First-principles data

1. Mg2NbPd3 (space group P4/mmm): DFT (PBEsol) ρλ figure of merit for basal-plane transport 11.50 10⁻¹⁶ Ω m², bulk resistivity × MFP, c direction 11.82 10⁻¹⁶ Ω m², Poisson's ratio (Hill) 0.296, aggregate compressional wave velocity V$_P$ 5.129 km s⁻¹, transverse elastic wave velocity in the polycrystal 2.763 km s⁻¹, Debye temperature Θ$_D$ from the average sound velocity 368.2 K
2. AgPbBr$_2$Cl (space group Pm, monoclinic): hybrid DFT (HSE06) maximum zone-centre phonon frequency ω$_{max}$ of the modelled cell 169.9 1/cm, ΔH$_{mix}$ relative to AgPbBr$_3$ (Pm) and AgPbCl$_3$ (Pm) 1.895 meV/atom
3. CN (space group Pnnm, orthorhombic), biaxially strained by +1% in the (010) plane: DD-r2SCANH theoretical bandgap 5.59 eV
4. NiZnSi (space group P4$_2$/mmc, tetragonal): DFT (PBEsol) electronic DOS in a window of about ±0.2 eV centered on the Fermi energy 0.485 states/eV per atom, Hill-averaged shear modulus G$_H$ 54.04 GPa, aggregate Young's modulus Y (VRH) 143.7 GPa, elastic modulus C$_{11}$ 251.7 GPa, elastic modulus C$_{12}$ 38.53 GPa, elastic modulus C$_{13}$ 111.9 GPa
5. Zr$_3$Co$_4$Ge$_4$ (space group Immm, orthorhombic), biaxially strained by -2.4% in the (001) plane: DFT (PBEsol) (remark: without LO-TO splitting) ω$_{max}$(Γ) 332 1/cm
6. Zn$_5$Se$_2$Te$_3$ (space group R3m, rhombohedral): DFT-LDA theoretical minimum vertical band gap 0.678 eV
7. GaB$_3$Sb$_4$ (space group Pmm2, orthorhombic): DFT (PBEsol) volume per atom 20.1 Å³/atom
8. KLiSe (space group P$\bar{6}$m2, hexagonal): QSGW theoretical bandgap 4.52 eV
9. MgZnCuInS$_4$ (space group I$\bar{4}$, tetragonal), under +2.25% shear between [001] and [110]: DFT-LDA theoretical bandgap 0.86 eV
10. Ta$_2$As (space group P$\bar{6}$2m, hexagonal): PET-MAD-S 1.6 (machine-learned potential) (remark: without LO-TO splitting) ω$_{max}$(Γ) 287 1/cm
11. LaLuNi$_6$Cu$_4$ (space group P6/mmm, hexagonal): LDA (VWN) (remark: doubtful: it includes the strain energy of another functional's geometry) ΔH$_{mix}$ relative to LaNi$_3$Cu$_2$ (P6/mmm) and LuNi$_3$Cu$_2$ (P6/mmm) 5.467 meV/atom
12. In$_4$AsPSb$_2$ (space group I$\bar{4}$, tetragonal): vdW-DF2 ΔH$_f$ -0.16 eV/atom
13. Mo$_2$WSi$_6$ (space group C222, orthorhombic): OFR2 (remark: doubtful: it includes the strain energy of another functional's geometry) ΔH$_f$ -0.36 eV/atom
14. CuGePTe (space group R3m): LDA (VWN) electronic DOS in a window of about ±0.2 eV centered on the Fermi energy 0.327 states/eV per atom, Fermi-surface average of v$_F$ 4.457 10⁵ m/s
15. Ra$_2$SrS$_3$ (space group Immm, orthorhombic): DFT (r2SCAN) volume per atom 33.4 Å³/atom
16. LiInSb (space group P$\bar{3}$m1, trigonal): PBEsol+D3(BJ) volume per atom 25.9 Å³/atom
17. Ta$_2$WN$_3$ (space group P$\bar{6}$2c, hexagonal): DFT (PBEsol) (remark: without LO-TO splitting) ω$_{max}$(Γ) 677 1/cm
18. CaPbSeO6 (space group P312): HISS+SOC effective mass of electrons 0.44 m0
19. Ca$_3$SSe$_2$ (space group P$\bar{3}$m1, trigonal), under 2 GPa pressure: DD-RSH-CAM theoretical bandgap 3.51 eV
20. ZrPt$_2$S$_2$Se$_4$ (space group C2/m, monoclinic): r2SCAN+rVV10 min. optical phonon freq. at Γ (imag. as negative) -61.10 1/cm
21. Ga$_6$Se$_5$S (space group P3m1, trigonal): DFT (r2SCAN) effective mass of electrons 0.18 m0
22. Ga$_5$NPAs$_3$ (space group Cm, monoclinic): DFT (r2SCAN) theoretical bandgap 0.26 eV
23. beta-Ga2O3 (space group C2/m): DFT (r2SCAN) (remark: without LO-TO splitting) ω$_{max}$(Γ) 761 1/cm [measured: highest zone-centre phonon 766.7 cm⁻¹ (monoclinic beta, single crystal, 300 K, Raman scattering)]
24. Na$_2$CdTe$_2$ (space group P3m1, trigonal): DFT (PBEsol) elastic modulus C$_{13}$ 13.95 GPa, elastic modulus C$_{33}$ 27.98 GPa, elastic modulus C$_{44}$ 10.21 GPa, Poisson's ratio (Hill) 0.301, aggregate compressional wave velocity V$_P$ 2.844 km s⁻¹, transverse elastic wave velocity in the polycrystal 1.517 km s⁻¹